According to SOGGA, Sn$_2$GeSi (space group P$\bar{4}$m2) has a modulus of rigidity (Hill average) of 33.88 GPa, an E$_{VRH}$ of 85.09 GPa, a C$_{11}$ of 108.5 GPa, a C$_{12}$ of 24.17 GPa, a C$_{13}$ of 42.13 GPa and a C$_{33}$ of 88.65 GPa.

At the EAM (force field) level, Ni$_2$AlCo$_2$ (space group C2/m) shows a bulk modulus K of 130 GPa.

According to DFT-r2SCAN, half-Heusler BiMgCu (3 GPa) has a volume of 20.6 Å³/atom.

At the revM11 level, w-BN (+1% (11$\bar{2}$0) biaxial strain, out-of-plane dimension fixed) shows a computed direct gap E$_g$,dir of 15.37 eV. In experiments on BN (hexagonal (h-BN), P63/mmc), the smallest direct gap is 6.4 eV (film, 300 K, photocurrent spectroscopy).

At the DFT (LDA) level, ZnSiN2 (space group R-3m) (remark: without LO-TO splitting) shows a highest phonon wavenumber at q = 0 (without LO–TO splitting) of 747 cm^-1.

At the DFT-HSE06 level, AgInSnTe3Se (space group P1) shows a volume of 33.8 Å³/atom.

According to SOGGA11, TiIr (space group Pnma) (remark: doubtful: it relaxed to a cell whose proportions differ from the given one's by over 8%) has a mean density of states in a window of roughly ±0.2 eV centred on E$_F$ of 0.845 states/eV per atom.

At the DFT-HSE06 level, Ga$_7$InP$_8$ (space group R3m) shows a computed direct gap E$_g$,dir of 2.027 eV.

According to r2SCAN+D3(BJ), SnW$_3$S$_7$Se (space group P3m1) has a lowest ω$_{opt}$(Γ) (< 0 if imaginary) of 14.60 cm^-1.

At the DFT-PBEsol level, SnYCu (space group P6$_3$mc) shows a mean density of states in a window of roughly ±0.2 eV centred on E$_F$ of 0.165 states/eV per atom.

At the r2SCAN+D3(BJ) level, 3R-NbS$_2$ (remark: without LO-TO splitting) shows a highest phonon wavenumber at q = 0 (without LO–TO splitting) of 393 cm^-1. Measurements on it find a highest zone-centre phonon of 450 cm⁻¹ (3-layer polytype, Raman spectroscopy).

According to rev-vdW-DF2, LuYF$_2$Cl$_4$ (space group C2) (remark: doubtful) has a m$_e$* of 1.76 m_0.

At the DFT-HSE06 level, ZnSeF (space group C2) (+2.4% (001) biaxial strain, out-of-plane dimension fixed) shows a computed direct gap E$_g$,dir of 2.946 eV, an elastic strain energy of 4.390 meV/atom and a mean in-plane normal stress in the tension-positive convention of 1.235 GPa.

According to PET-OMAD-S (machine-learned potential), NbInSn (space group Cmcm) has a heat of formation of -0.03 eV/atom.

According to DFT-HSE06, Zn$_2$Mg$_4$S$_4$TeSe (space group Cm) (shear strain of +4.5% between the [001] and [010] directions) has a computed direct gap E$_g$,dir of 3.442 eV, an elastic strain energy of 2.747 meV/atom and a shearing stress (τ) of 0.820 GPa.

At the r2SCAN+D3(BJ) level, Pt$_2$ZrSe$_6$ (space group P$\bar{3}$m1) (8 GPa) shows a volume of 19.7 Å³/atom.

At the AM05 level, MgCaO$_2$ (space group Pmmn) (+0.8% biaxial strain parallel to (001)) shows an elastic strain energy of 1.317 meV/atom and a mean in-plane normal stress in the tension-positive convention of 2.163 GPa.

According to HISS, delta′-NbN (remark: without LO-TO splitting) has a highest phonon wavenumber at q = 0 (without LO–TO splitting) of 723 cm^-1.

At the evGW@r2SCAN level, Al$_3$In$_2$N$_5$ (space group R3m) shows a computed E$_{gap}$ of 2.35 eV.

According to DFT (LDA), In$_2$Mg$_2$S$_2$Se$_3$ (space group P$\bar{3}$m1) has a hole conductivity effective mass (directional harmonic mean) of 0.466 m_0.

At the DFT-PBEsol level, MnSi$_2$ (space group P4/mmm) shows a lowest ω$_{opt}$(Γ) (< 0 if imaginary) of 236.1 cm^-1.

At the DFT-r2SCAN level, TiW (space group Imma) shows a volume of 16.2 Å³/atom.

At the DFT-r2SCAN level, MoHgO$_4$ (space group C2/c) (+1.2% biaxial strain parallel to (100)) shows an ε$_{zz}$ (z normal to the (100) plane) of -0.850 %.

At the MS-B86bl level, TiMo2Se6 (space group P3m1) shows a computed E$_{gap}$ of 0.00 eV.